Computed values

Compound & Space group & System & Method & Remark & Result & expt. \\
\hline
Fe4Ni & Fmmm & -2% biaxial strain in the (001) plane & DFT (LDA) & - & average DOS within approximately ±0.2 eV of the Fermi level 0.976 states/eV per atom; spin polarisation of the electronic states near the Fermi level -2.73 %; highest spin magnetic moment among all atomic sites 2.457 μB & - \\
Ag & Fm-3m & - & RPBE & - & volume 19 Å^3/atom & volume 16.87 Å³/atom (diffraction) \\
HgLu$_2$O$_4$ & I4/mmm, #139 & - & MACE-MPA-0 (machine-learned potential) & - & volume 15 Å^3/atom & - \\
ZrIn$_8$ & I4/mmm, #139 & - & DFT-PBE & - & volume 25 Å^3/atom & - \\
InScSe$_2$ & I4/mcm, #140 & - & DFT (LDA) & - & enthalpy of formation -1.0 eV/atom & - \\
Ge$_2$ZrTiO$_6$ & P4/mmm, #123 & under an applied pressure of 8 GPa & DFT-PBEsol & - & calculated band-gap energy 1.2 eV & - \\
SnPtS4 & P3m1 & +0.8% biaxial strain in the (0001) plane & DFT (LDA) & - & volume 20 Å^3/atom & - \\
rocksalt lanthanum monoantimonide & Fm$\bar{3}$m, #225 & - & PET-OMAD-S (machine-learned potential) & without LO-TO splitting & highest optical phonon frequency at Γ 108 cm^-1 & - \\
alpha-quartz silicon(IV) oxide & P3$_2$21, #154 & - & rigid-ion Morse (force field) & doubtful: the cell is unstable against strain in DFT & elastic stiffness c44 49.42 GPa & C44 57.8 GPa (quartz, single crystal) \\
Hf2TiNb4N7 & Imm2 & +3.38% shear strain between [100] and [001] & PET-MAD-S 1.6 (machine-learned potential) & - & total energy per atom referenced to zero strain 7.645 meV atom⁻¹; shear stress 6.646 GPa & - \\
Li2TaNbO6 & P4/m & - & PET-OMat-S (machine-learned potential) & - & lowest Γ-point phonon frequency excluding acoustic modes (imaginary reported as negative) -197.2 cm^-1 & - \\
CuTiO$_2$ & R$\bar{3}$m, #166 & - & WC & without LO-TO splitting & highest optical phonon frequency at Γ 682 cm^-1 & - \\